When CaMgB14 (Imma) is calculated with r²SCAN, the V/N is 8.1 Å^3/atom. When ZrPaN₃ (C2/m) is calculated with r²SCAN, the V/N is 13.2 Å^3/atom. When ZrTi3N4 (Pm-3m) is calculated with r²SCAN, the V/N is 10.2 Å^3/atom. When Ta₄YbNa₃O₁₂ (Pm) is calculated with r²SCAN, the V/N is 11.8 Å^3/atom. When Pt₉RhMn₂ (P4/mmm) is calculated with r²SCAN, the V/N is 15.0 Å^3/atom. When KMnHP3O10 (C2/c) is calculated with r2SCAN+U, the V/N is 13.6 Å^3/atom. When LiTh2(PO4)3 (Cc) is calculated with r²SCAN, the V/N is 13.2 Å^3/atom. We ran r²SCAN on Ba2Pd6InSn (C2/m) and found that its V/N is 24.0 Å^3/atom. We ran r²SCAN on Ti3Ir2Cu (Cmmm) and found that its V/N is 14.6 Å^3/atom. We ran r²SCAN on AuSc₄S₂ (Cmcm) and found that its V/N is 19.7 Å^3/atom. We ran r2SCAN+rVV10 on C₈H₁₀KNO₆S (P-1) and found that its V/N is 10.0 Å^3/atom. We ran r2SCAN+rVV10 on La₂CaP (R-3m) and found that its V/N is 36.3 Å^3/atom. When OsLi₇O₆ (P1) is calculated with r²SCAN, the V/N is 8.8 Å^3/atom. When ZrTlKS₃ (P2₁/m) is calculated with r2SCAN+rVV10, the V/N is 25.0 Å^3/atom. When La2(SeO4)3 (R-3c) is calculated with r²SCAN, the V/N is 22.0 Å^3/atom. We ran r²SCAN on Rh₃CrS₄ (P-43m) and found that its V/N is 20.1 Å^3/atom. When CuAgSe₃ (C2/c) is calculated with r²SCAN, the V/N is 22.6 Å^3/atom. We ran r2SCAN+rVV10 on C₁₄H₁₅IO₄S (P-1) and found that its V/N is 10.2 Å^3/atom. When K2SrCuCl5 (Cmc21) is calculated with r2SCAN+rVV10, the V/N is 26.4 Å^3/atom. We ran r²SCAN on Pb₂SiO₄ (C2/c) and found that its V/N is 16.1 Å^3/atom. In experiments on Pb2SiO4 (C2), the volume is 16.01 Å³/atom (diffraction). When Pt₅SrP₂ (Immm) is calculated with r²SCAN, the V/N is 17.1 Å^3/atom. We ran r2SCAN+rVV10 on BaSrTe2 (P4/mmm) and found that its V/N is 40.3 Å^3/atom. We ran r²SCAN on Ni₂Er₅Te₂ (Cmcm) and found that its V/N is 24.1 Å^3/atom. When Au₅Sr (P6/mmm) is calculated with r²SCAN, the V/N is 21.3 Å^3/atom. In experiments on it, the volume is 21.10 Å³/atom (diffraction). We ran r²SCAN on Hf3Ni2Zn (P4/mmm) and found that its V/N is 16.4 Å^3/atom. When GaLa₆Te₅ (C2/m) is calculated with r2SCAN+rVV10, the V/N is 33.5 Å^3/atom. When UBi₂Rb₂S₆ (C2/m) is calculated with r2SCAN+rVV10, the V/N is 30.4 Å^3/atom. We ran r2SCAN+U on Cr₂GaYSr₂O₇ (Ima2) and found that its V/N is 13.3 Å^3/atom. When Tl3YbS3 (P21/m) is calculated with r2SCAN+rVV10, the V/N is 27.7 Å^3/atom. When GaZn₄Ba₅ (P4/mmm) is calculated with r²SCAN, the V/N is 33.8 Å^3/atom. We ran r2SCAN+rVV10 on Zr₂UK₂Te₆ (C2/m) and found that its V/N is 35.1 Å^3/atom. When Mn2Co3Si (Cmmm) is calculated with r²SCAN, the V/N is 11.2 Å^3/atom.